First-principles data

When MgZnCu (Imma) is calculated with DFT (LDA), the electronic density of states near the Fermi level (within about 0.2 eV) is 0.229 states/eV per atom.
We ran Tersoff (force field) on ordered Si0.5Ge0.5 (No. 119) and found that its volume is 21.3 Å^3/atom.
When Mn2PCl (No. 187) (with the lattice vectors of Mn2AsCl) is calculated with hybrid DFT (HSE06), the calculated E_g (direct) is 2.348 eV and the largest single-site spin moment (m_max) is 4.264 μ_B.
We ran DFT (LDA) on Ga2Al2SbPAs2 (No. 5) (remark: doubtful: it includes the strain energy of another functional's geometry) and found that its energy relative to the ordered Fmm2 structure is 7.877 meV per atom.
When CsScSeTe (No. 69) is calculated with DFT-PBE, the electron effective mass is 0.89 m_e.
Experiment gives MnB (Pnma) a volume of 8.58 Å³/atom (diffraction). When FeB-type manganese monoboride (No. 62) is calculated with DFT-PBE, the volume is 8.3 Å^3/atom.
When Be4TeO7 (F-43m) is calculated with PBEsol+D3 (remark: doubtful: it includes the strain energy of another functional's geometry), the enthalpy of formation is -2.25 eV atom⁻¹.
When Au3Ag2In2Si3 (No. 6) is calculated with DFT (r2SCAN), the avg. 1NN shell distance (Si site) is 2.960 angstrom.